First-principles data

formula & symmetry & lab value & method & remark & result \\
\hline
FePb4Sb6S14 & No. 14 & - & HSE & in its own antiferromagnetic order & net magnetic moment 0.0 μB per atom \\
HfRh & Pm-3m & a = 3.227 Å (diffraction) & PBE0 & - & lattice constant a 3.258 Å \\